Simulation summary

Crystal & Space group & System & Theory & Remark & Formation enthalpy [eV atom⁻¹] & lab value \\
\hline
monoclinic Ta$_{3}$Zr$_{2}$NbSn$_{2}$ & Pm, monoclinic & - & PET-MAD-S 1.6 (machine-learned potential) & - & -0.18 & - \\
tetragonal Ba$_{4}$HF$_{3}$Cl$_{4}$ & I$\bar{4}$2m, tetragonal & - & PBE & - & -2.86 & - \\
monoclinic BeAlGaO$_{4}$ & P2$_{1}$/m, monoclinic & - & PBEsol & doubtful: it includes the strain energy of another functional's geometry & -2.56 & - \\
monoclinic Zr$_{2}$Nb$_{3}$SiCN$_{3}$ & Cm, monoclinic & - & PBEsol & - & -0.94 & - \\
wulfenite (lead molybdate) & I4$_{1}$/a, tetragonal & - & r2SCAN & - & -1.98 & formation enthalpy = -1051.9 kJ/mol (wulfenite, 298.15 K) \\
orthorhombic TaNbW$_{2}$S$_{8}$ & Cmm2, orthorhombic & - & r2SCAN & - & -0.81 & - \\
orthorhombic Sr$_{2}$Bi$_{2}$O$_{4}$BrCl & Amm2, orthorhombic & - & LDA & - & -2.31 & - \\
tetragonal GeCSi$_{6}$O$_{16}$ & P$\bar{4}$, tetragonal & - & revPBE & doubtful: it includes the strain energy of another functional's geometry & -2.17 & - \\
orthorhombic Si$_{3}$GeSn$_{2}$ & Imm2, orthorhombic & - & PBEsol & - & 0.12 & - \\
Be3P2 & Ia-3 & - & PET-OMAD-S (machine-learned potential) & - & -0.25 & - \\
SnGeTe2 & C2/m & - & PBEsol & - & -0.18 & - \\
tetragonal AgAuHgSiTe$_{4}$ & I$\bar{4}$, tetragonal & - & PET-OMAD-S (machine-learned potential) & - & -0.02 & - \\
monoclinic Li$_{2}$Nb$_{2}$N$_{3}$F$_{3}$ & C2, monoclinic & - & r2SCAN & - & -2.03 & - \\
B33 HfNi & - & - & PBE & - & -0.52 & formation enthalpy = -96.7 kJ/mol (by direct synthesis calorimetry) \\
tetragonal Mn$_{4}$Fe$_{8}$CoNi$_{3}$ & I4mm, tetragonal & - & PBEsol & - & 0.08 & - \\
rhombohedral Mg$_{5}$Ge & R32, rhombohedral & - & PBEsol & doubtful: it includes the strain energy of another functional's geometry & -0.01 & - \\
monoclinic Ge$_{2}$Sb$_{2}$Se$_{2}$TeS$_{2}$ & Cm, monoclinic & - & PBE & - & -0.16 & - \\
tetragonal Sr$_{4}$Pd$_{8}$As$_{4}$BiSbP$_{2}$ & I4mm, tetragonal & - & PBE & - & -0.73 & - \\
monoclinic Li$_{6}$VPO$_{8}$ & Pm, monoclinic & - & PBEsol & - & -2.46 & - \\
Ti2N2S & Cmc21 & - & r2SCAN & - & -1.47 & - \\
orthorhombic barium monosilicide & Cmcm, orthorhombic & - & PET-OMat-S (machine-learned potential) & - & -0.43 & formation enthalpy = -100.2 kJ/mol (powder, Knudsen effusion vapour pressures) \\
monoclinic Ga$_{4}$AlSb$_{2}$As$_{3}$ & Cm, monoclinic & - & MACE-MPA-0 (machine-learned potential) & - & -0.27 & - \\
tetragonal CaPbHfTiO$_{6}$ & I$\bar{4}$, tetragonal & - & SevenNet-l3i5+D3(BJ) (machine-learned potential) & - & -2.90 & - \\
TiNiSi2 & Pmn21 & - & SevenNet-l3i5 (machine-learned potential) & - & -0.55 & - \\
W2ReS5Se & - & sheet & PBEsol & - & -0.66 & - \\
tetragonal Ti$_{2}$Cu & I4/mmm, tetragonal & - & MACE-MPA-0 (machine-learned potential) & - & -0.11 & formation enthalpy = -24.6 kJ/mol, or -0.08499 eV/atom (calorimetry) \\
YSc3AlN5 & Cm & - & PBEsol & - & -1.77 & - \\
Ta2Nb2AsP3 & Cm & - & PET-OMat-S (machine-learned potential) & - & -0.86 & - \\
HfSSe & P3m1 & - & PBE+D3(BJ) & - & -1.52 & - \\
orthorhombic ZrTi$_{4}$N$_{5}$ & Immm, orthorhombic & - & r2SCAN & - & -1.94 & - \\
monoclinic AlBNP & Cm, monoclinic & - & PET-OMat-S (machine-learned potential) & - & -0.39 & - \\
monoclinic TaNbN$_{2}$ & Pc, monoclinic & - & PBE & - & -1.11 & - \\